Calculated properties

| compound | space group | functional | remark | highest Γ-point phonon frequency [1/cm] | measured |
|---|---|---|---|---|---|
| rock-salt InN | Fm-3m | SevenNet-0 (machine-learned potential) | without LO-TO splitting | 267 | InN (F-43m): highest zone-centre phonon 457 cm⁻¹ (film, Raman scattering) |
| trigonal PbCd2SSe2 | P-3m1 | PET-OMAD-S (machine-learned potential) | without LO-TO splitting | 206 | - |